Computed values

[r2SCAN meta-GGA] LiBr2 (space group P-1, no. 2): calculated band gap = 2.2 eV
[DFT (PBEsol)] Cd5S2SeTe2 (space group R3m, no. 160) (remark: without LO-TO splitting): top optical phonon = 282 cm⁻¹
[DFT (PBEsol)] Y3NiAl3Ge2 (space group P-62m, no. 189): resistivity at 300 K = 41 μΩ cm
[DFT (PBEsol)] 2H-CuAlO2 (space group P6_3/mmc, no. 194), -4.5% axial strain in the [1-100] direction (remark: without LO-TO splitting): top optical phonon = 862 cm⁻¹ [experiment: unstrained CuAlO2 (delafossite, R-3m): highest zone-centre phonon 767 cm⁻¹ (powder, Raman spectroscopy)]
[DFT-LDA] CrSeTe (space group P3m1, no. 156): net moment = 0.8 μB per atom
[SevenNet-l3i5 (machine-learned potential)] ScAgCuMg (space group F-43m, no. 216): shear modulus (Hill average) = 22.63 GPa, Young's modulus (Hill average) = 61.55 GPa, elastic constant C11 = 92.68 GPa, elastic constant C12 = 63.47 GPa, elastic constant C44 = 30.36 GPa, Poisson's ratio (Hill average) = 0.360
[r²SCAN+D3(BJ)] Mo3S3Se2Te (space group Cm, no. 8), +1.5% biaxial strain parallel to (001), zero out-of-plane strain: energy relative to the unstrained cell = 6.605 meV/atom, mean in-plane stress, positive in tension = 3.408 GPa
[r2SCAN meta-GGA] Tl2PbGeBr6 (space group R3, no. 146): density = 5.288 g/cm³, mean distance to the nearest neighbour = 2.877 Å, lattice constant a = 8.070 Å, lattice constant c = 19.51 Å, mean distance from the Ge site to its 6 nearest neighbours = 2.850 Å
[r2SCAN meta-GGA] M-fergusonite LuNbO4, +2.4% axial strain in the [100] direction (remark: without LO-TO splitting): top optical phonon = 801 cm⁻¹
[DFT (PBEsol)] KSnO3 (space group P4mm, no. 99): density of states within about 0.2 eV of the Fermi level = 1.215 states/eV per atom, elastic constant C11 = 111.7 GPa, elastic constant C12 = 64.61 GPa, elastic constant C13 = 33.13 GPa, elastic constant C33 = 47.73 GPa, elastic constant C44 = 21.54 GPa
[HSE06 hybrid DFT] Ba3HfZrSnO9 (space group P3m1, no. 156): calculated smallest direct gap = 5.904 eV
[evGW0@r²SCAN] CsIF6 (space group R-3, no. 148), (10-10) plane strained biaxially by +1%: calculated smallest direct gap = 7.422 eV
[WC+SOC] Y4NiCu3 (space group P4/mmm, no. 123): calculated band gap = 0.0 eV
[DFT (PBEsol)] Mn2Co3Al (space group Cmmm, no. 65), (100) plane strained biaxially by +0.75%: volume = 11 Å³ per atom
[DFT (PBEsol)] Na2InLaIBr5 (space group P1, no. 1): energy of formation = -1.6 eV per atom
[r2SCAN meta-GGA] MgCdHg2Te4 (space group P-42m, no. 111): hole mass (harmonic mean over directions) = 0.165 m_e
[HSE06 hybrid DFT] Pt2SeS (space group Fmmm): calculated band gap = 1.3 eV
[HSE06 hybrid DFT] Cd4Co (space group I4/m, no. 87): volume = 19 Å³ per atom
[DFT (PBEsol)] Ta2NbPt3Al6 (space group Cmmm): density of states within about 0.4 eV of the Fermi level = 0.443 states/eV per atom, highest zone-centre vibration of the computed cell = 342.0 cm⁻¹
[PET-OMat-S (machine-learned potential)] Y2CoNiIn4 (space group Amm2, no. 38): energy of formation = -0.4 eV per atom
[DFT (PBEsol)] Hf2Pt2GaSb (space group I-42d): calculated smallest direct gap = 0.984 eV
[r2SCAN meta-GGA] ZrVP (space group I4/mmm): energy of formation = -1.2 eV per atom
[HSE06 hybrid DFT] Sc3CoAl3Ga2 (space group P-62m): energy of formation = -0.6 eV per atom
[HSE12s] NiInSn (space group I4/mmm, no. 139): calculated band gap = 0.0 eV
[r2SCAN meta-GGA] InAl2N3 (space group P3m1, no. 156), at 1.5 GPa: volume = 12 Å³ per atom
[HSEsol] MgPtPdAl (space group F-43m): density of states within about 0.2 eV of the Fermi level = 0.305 states/eV per atom, mean Fermi velocity = 10.72 10⁵ m/s, shear modulus (Hill average) = 33.47 GPa, Young's modulus (Hill average) = 93.79 GPa, elastic constant C11 = 166.6 GPa, elastic constant C12 = 153.2 GPa
[DFT (PBEsol)] altaite (PbTe), under uniaxial strain of +2.25% in the [110] direction, other dimensions fixed (remark: without LO-TO splitting): top optical phonon = 44 cm⁻¹ [experiment: unstrained PbTe (Fm-3m): highest zone-centre phonon 31.69 cm⁻¹ (300 K, zone-centre TO phonon)]
[HISS] SrCoS2O8 (space group C2/m, no. 12): volume = 13 Å³ per atom
[optB88-vdW] Mg2ScPd3 (space group P4/mmm, no. 123): density of states within about 0.2 eV of the Fermi level = 0.459 states/eV per atom
[DFT (PBEsol)] wurtzite-derived Mg2SbN3: shear modulus (Hill average) = 58.31 GPa, Young's modulus (Hill average) = 150.8 GPa, Poisson's ratio (Hill average) = 0.293, longitudinal speed of sound in a polycrystal = 6.778 km/s, transverse speed of sound in a polycrystal = 3.668 km/s
[DFT (PBEsol)] Sn3AuN (space group Pm-3m, no. 221): energy of formation = 0.4 eV per atom
[HSE06 hybrid DFT] GaAl6BN8 (space group F-43m, no. 216), at 1.5 GPa: calculated smallest direct gap = 4.500 eV